Simulation summary

Ca6Tl5 (space group Immm) / r2SCAN+rVV10 / volume 30.2 Å³/atom
nickel monoxide (NiO) (space group Fm-3m) / r2SCAN+U+rVV10 / volume 9.1 Å³/atom [measured: volume 9.11 Å³/atom (diffraction)]